Computed values

crystal, space group, case, experiment, method, remark, result
TaWN2, #25, Pmm2 order with 33% unlike pairs, -, optB86b-vdW, -, computed band gap 0.0 eV
IrSe2, Pa-3, -, -, PBE, -, density of states within about 0.4 eV of the Fermi level 0.698 states/eV per atom
W5Mo3, #3, +3.38% shear strain between [001] and [010], -, EAM (force field), -, energy relative to the unstrained cell 8.015 meV/atom; shear stress 4.806 GPa
ScAgF4, R-3m, -, -, PET-MAD-S 1.6+D3(BJ) (machine-learned potential), -, volume 13 Å³/atom
MnNiP, P-62m, -3.6% biaxial strain in the (0001) plane, -, LDA, -, lattice constant a 5.516 Å; lattice constant c 3.477 Å; density 7.863 g/cm³; mean distance to the nearest neighbour 2.173 Å; shortest distance from Mn to its first shell of neighbours 2.280 Å; longest distance from Mn to its first shell of neighbours 2.643 Å
TaGe2, #180, +0.5% uniaxial strain along [0001], unstrained TaGe2 (P6222): volume = 15.79 Å³/atom (diffraction), SevenNet-0 (machine-learned potential), -, volume 16 Å³/atom
HfCl3, #193, -, -, r²SCAN+D3(BJ), -, volume 26 Å³/atom
Hf3Si3N8, #174, -, -, optB88-vdW, -, electron effective mass 0.43 m_e
manganite (HMnO2), -, at 8 GPa, -, PBEsol, doubtful: the gap is so narrow that the bands may be inverted, electron effective mass 1.56 m_e
Cd8Se7Te, #12, -, -, rev-vdW-DF2, -, computed band gap 0.0 eV
CdZnBr4, -, freestanding sheet, -, HSE06, -, ionization potential 7.9 eV
MgHgSe2, #160, -0.8% biaxial strain in the (0001) plane, -, HSE06@PBE, -, computed smallest direct gap 0.983 eV
GaB3N3P, #156, on the lattice of AlB3N3P, -, r²SCAN+rVV10, -, computed smallest direct gap 0.840 eV
ZrTi3V2N6, #25, +1.6% biaxial strain in the (001) plane, -, PBEsol, -, volume 10 Å³/atom
W3MoS8, P-6m2, -, -, r²SCAN+rVV10, -, bulk modulus 60 GPa
LiCr3O8, #58, no spin, -, r²SCAN, -, lattice constant a 6.133 Å; lattice constant b 8.187 Å; lattice constant c 5.445 Å; density 3.534 g/cm³; mean distance to the nearest neighbour 1.691 Å
NbW3S4Se4, Pm, "+1.5% uniaxial strain along [010], other dimensions held", -, r²SCAN+D3(BJ), -, mean distance to the nearest neighbour 2.451 Å; shortest distance from Nb to its first shell of neighbours 2.439 Å; longest distance from Nb to its first shell of neighbours 2.588 Å
marcasite FeTe2, Pnnm, -, volume = 21.44 Å³/atom (diffraction), rev-vdW-DF2, -, volume 21 Å³/atom
Al2InN3, Cmc21, -, -, PBE, without LO-TO splitting, highest zone-center phonon 693 cm-1
TaRuNiCo, #47, -, -, PET-OMat-S (machine-learned potential), -, volume 13 Å³/atom
ZrTi3Si4, #6, -, -, PBEsol, -, mean distance from the Zr site to its 7 nearest neighbours 2.696 Å
Li4TeSeO8, Amm2, -, -, HSE06@PBE, -, computed smallest direct gap 4.441 eV
TaWMoRu, #216, -, -, MACE-MPA-0 (machine-learned potential), -, lowest optical phonon at the zone centre (negative if imaginary) 125.2 cm⁻¹
B31 NiSi, -, -0.8% biaxial strain in the (001) plane, unstrained NiSi (Pnma): volume = 12.15 Å³/atom (diffraction), PET-OMat-S (machine-learned potential), doubtful: it relaxed to a cell whose proportions differ from the given one's by over 8%, volume 12 Å³/atom